Simulation summary

We ran HSE03 on a two-dimensional crystal of ordered WS1.5Te0.5 (Pmc2_1, No. 26) (1 layer) and found that its calculated energy band gap is 1.97 eV. In the lab, Cu2MnSn (Fm-3m) shows a saturation moment per atom of 1.02 μB (printed as average moment per Mn atom). When Cu2MnSn (Ama2, No. 40) is calculated with DFT (PBE) (remark: not the ground state), the net magnetization is 0.74 Bohr magnetons per atom. We ran DFT (PBEsol) on a neutral In monovacancy (site 2 of 3) in ordered In0.6Al0.4P0.6As0.4 (Cm, No. 8) (30-atom cell) and found that its mean outward displacement of first-shell atoms from the defect site is -0.405 angstrom and its maximum atomic displacement in the host lattice is 0.507 angstrom. When ordered ZnSe0.5Te0.5 (P2, No. 3) is calculated with MACE-MPA-0 (machine-learned potential), the bulk modulus B is 58 GPa. When the (100) face of MoNTa (P4/nmm, No. 129) (6.2 Å film) is calculated with SevenNet-0 (machine-learned potential), the γ_surf is 2.45 J/m^2. We ran optB88-vdW on a neutral S antisite on the Se site in MoReS3Se (P3m1, No. 156) (24-atom cell) (remark: doubtful: the cells may differ in a second way, such as a distortion that only some of them made, so their differences needn't come from the stated change) and found that its density of states within about 0.4 eV of the Fermi energy is 0.241 states/eV per atom. Experimentally, CoF4Li (P21/c) has an ordered moment of 3.62 μB (for Co, at 2 K, by neutron diffraction, on a powder). We ran HSE06 hybrid DFT on CoF4Li (P2_1/c, No. 14) (remark: not the ground state) and found that its max. atomic spin moment ms is 1.777 μ_B. When the (100) face of Al2As2GaSb (I-4m2, No. 119) (4.2 Å film) is calculated with RPBE (remark: doubtful: it includes the strain energy of another functional's geometry), the γ_surf is 0.42 J/m^2. When the (110) face of zinc blende Si0.5Ge0.5 (9.9 Å film, hydrogen-capped) is calculated with DFT-LDA, the ionization potential (IP) is 4.59 eV. We ran DFT (PBE) on the (110) face of MoSi2-type PdTi2 (I4/mmm, No. 139) (6.6 Å film) and found that its mean NN distance is 2.682 angstrom, its vertical distance between the film's topmost and bottommost nuclei is 4.306 angstrom and its separation of the closest pair of atoms is 2.658 angstrom. When MgO (Fm-3m) is measured, the mean surface energy is 1 J/m² (298 K). When the (110) surface of MgO (Fm-3m) (10.5 Å film) is calculated with rigid-ion Morse (force field), the γ_surf is 2.02 J/m^2. When a neutral S monovacancy (site 1 of 4) in ordered W0.25Mo0.75S2 (Pmm2, No. 25) (24-atom cell, from the pure elements) is calculated with optB88-vdW (remark: doubtful: it includes the strain energy of another functional's geometry), the energy of formation is 3.20 eV. When a two-dimensional crystal of MoS4V (Pmma, No. 51) (3 layers) is calculated with r2SCAN meta-GGA, the density of states within about 0.2 eV of the Fermi energy is 0.493 states/eV per atom. When W7Mo (P-4m2) is calculated with PET-OMAD-S (machine-learned potential), the volume is 15.9 Å³ per atom. Experiment gives BFe (Pnma) an ordered moment of 1.1 μB (for Fe, 4 K, magnetisation). When β-BFe (Pnma, No. 62) is calculated with DFT (PBEsol), the density of states within about 0.2 eV of the Fermi energy is 0.785 states/eV per atom, the electron spin polarization in an energy window around EF is -76.30 % and the max. atomic spin moment ms is 1.177 μ_B. When GaAl3N2P2 (Pm) is calculated with DFT (PBE), the lattice parameter along the a axis is 5.708 angstrom, the lattice constant b is 3.493 angstrom and the unit-cell parameter c is 6.101 angstrom.